At the revPBE+D3(BJ)+SOC level, Mg5In (space group P-62m) (+2.4% isotropic strain within the (0001) plane) (remark: doubtful) shows a density of states within about 0.2 eV of the Fermi level of 0.424 states/eV per atom. According to PBEsol, LiScZr2 (space group Pmm2) (at 6 GPa) has a density of states within about 0.2 eV of the Fermi level of 1.116 states/eV per atom and a mean Fermi velocity of 2.549 10⁵ m/s. According to LDA, CoRhNiAl3 (space group P4mm) has a density of states within about 0.2 eV of the Fermi level of 0.535 states/eV per atom, a spin polarisation near the Fermi level of 4.27 % and a largest spin moment on one atom of 0.228 μB. According to LDA, TaPtNi2Si4 (space group Pm) has a density of states within about 0.2 eV of the Fermi level of 0.393 states/eV per atom. According to PBE+rVV10L, Co3Pd3In2Sn2 (space group Pmm2) has a density of states within about 0.2 eV of the Fermi level of 0.851 states/eV per atom, a spin polarisation near the Fermi level of -32.07 % and a largest spin moment on one atom of 1.168 μB. According to PBEsol, Li3Ga2 (space group R-3m) has a density of states within about 0.2 eV of the Fermi level of 0.180 states/eV per atom. At the PBE level, CoNi3B2 (space group Fmm2) (ε_[001] = -3%, uniaxial) shows a density of states within about 0.2 eV of the Fermi level of 0.686 states/eV per atom, a spin polarisation near the Fermi level of -15.16 %, a largest spin moment on one atom of 0.710 μB, an energy relative to the unstrained cell of 9.047 meV/atom and a uniaxial stress, positive in tension of -11.44 GPa. According to r2SCAN, LaRu3Si2 (space group P6/mmm) (at a pressure of 4 GPa) (remark: doubtful: it relaxed to a cell whose proportions differ from the given one's by over 8%) has a density of states within about 0.2 eV of the Fermi level of 0.301 states/eV per atom. According to r2SCAN, BaHfH6 (space group R-3m) (at 6 GPa) has a density of states within about 0.2 eV of the Fermi level of 0.067 states/eV per atom. At the PBE level, a nanosheet of NbSSe (uniaxial ΔL/L_0 = +1.5% along the in-plane direction orthogonal to a shortest lattice vector) shows a density of states within about 0.2 eV of the Fermi level of 0.946 states/eV per atom, an energy relative to the unstrained cell of 1.950 meV/atom and a uniaxial stress, positive in tension of 1.214 N/m. At the PBEsol level, Sc2Hf5ZrN2 (space group Amm2) (-0.75% isotropic strain within the (100) plane) shows a density of states within about 0.2 eV of the Fermi level of 0.623 states/eV per atom, an energy relative to the unstrained cell of 1.832 meV/atom and a mean in-plane stress, positive in tension of -2.023 GPa. At the PBEsol level, beta-iron monoboride shows a density of states within about 0.2 eV of the Fermi level of 0.793 states/eV per atom, a spin polarisation near the Fermi level of -75.06 % and a largest spin moment on one atom of 1.187 μB. In experiments on it, the ordered moment is 1.1 μB (for Fe, 4 K, magnetisation).